## Cd2MnZnS4 (Cm)
PBEsol results
ΔE_f: -0.65 eV atom⁻¹

## KPbCl3 (Pm-3m)
SCAN results
ΔE_f: -1.61 eV atom⁻¹

## B32 LiCd
PET-OMat-S (machine-learned potential) results
cell volume per atom: 19.2 A^3/atom

## 2H-silicon carbide, ε = -3% along [1-100], all other strain components zero
HSE06@PBE results
calculated minimum direct energy gap: 5.109 eV
measured: unstrained SiC (cubic, F-43m): smallest direct gap 6.0 eV (300 K)

## HfV4C2N3 (R3m), under 8 GPa
TPSS results
D(E) averaged from about 0.2 eV below to about 0.2 eV above E_F: 0.616 states/eV per atom

## Sn3Ge5 (Cm)
PBE results
cell volume per atom: 28.5 A^3/atom

## W2MoGeSi5 (Fmm2), (001)-plane biaxial strain: +2.4%, cell clamped out of plane
LDA results
energy difference ΔE with respect to the unstrained lattice: 24.85 meV per atom
average in-plane stress (tensile positive): 11.86 GPa

## CoTiAl (I4mm)
PBEsol results
lowest zone-center optical phonon frequency (negative if imaginary): 192.4 1/cm

## CuAu-I GaAlAs2, -1% strain applied along the [001] axis
GFN1-xTB (tight binding) results
energy difference ΔE with respect to the unstrained lattice: 0.367 meV per atom
uniaxial tensile stress (negative in compression): -0.512 GPa

## Ru3NiCuAl3 (Amm2), (001) in-plane biaxial strain of +1%
MACE-MPA-0 (machine-learned potential) results
energy difference ΔE with respect to the unstrained lattice: 2.651 meV per atom
average in-plane stress (tensile positive): 3.164 GPa

## ZrMoTi2O8 (C222)
PBE results
ΔE_f: -2.78 eV atom⁻¹

## Zr2SiGe (Pmn21)
PBE results
D(E) averaged from about 0.2 eV below to about 0.2 eV above E_F: 0.236 states/eV per atom

## WMoS6 (Amm2)
rev-vdW-DF2 results
ΔE_f: -0.29 eV atom⁻¹

## Si2SeCTe5 (P3m1)
LDA results
remark: doubtful
D(E) averaged from about 0.2 eV below to about 0.2 eV above E_F: 0.150 states/eV per atom

## CoRu2NiSi4 (Pm)
PBE results
average Ru-site bond length (10 nearest neighbors): 2.604 Å

## InPN2 (P3m1)
SevenNet-0 (machine-learned potential) results
ΔE_f: 0.09 eV atom⁻¹

## WMoS4, sheet
PW91 results
electron affinity (EA): 4.20 eV

## gallium antimonide
PBE+D3(BJ) results
ΔE_f: -0.12 eV atom⁻¹
measured: formation enthalpy -41.9 kJ/mol

## Ag2PdO2 (Immm), under 4 GPa
PBE results
d_max from Pd to its first coordination shell: 2.053 Å
volumetric strain: -4.445 %

## MgZn2O3 (P3m1), (0001) in-plane biaxial strain of +2.4%
GLLB-SC results
calculated minimum direct energy gap: 3.021 eV
measured: MgZn2O3 (alloy, P63mc): band gap 3.99 eV (film, optical transmission)

## MgZnO2 (P4/mmm), (100) in-plane biaxial strain of -2.25%
LDA results
lowest zone-center optical phonon frequency (negative if imaginary): 183.2 1/cm
average ε_∞: 4.142

## Ta2WC3 (P-3m1)
PET-OMat-S (machine-learned potential) results
cell volume per atom: 11.0 A^3/atom

## Pd2GeSi (Pmn21)
PBEsol results
lattice parameter a: 3.475 Å
b-axis length: 5.688 Å
c: 6.155 Å
mass density: 8.559 g/cc
nearest-neighbor distance averaged over all atoms: 2.462 Å
distance from silicon to the closest atom in its first coordination shell: 2.425 Å

## Li2SnN2 (P-3m1), +1% uniaxial strain along [0001]
PBE results
average ε_∞: 6.199
polarization-averaged long-wavelength refractive index: 2.490
refractive index difference n_e − n_o: -0.285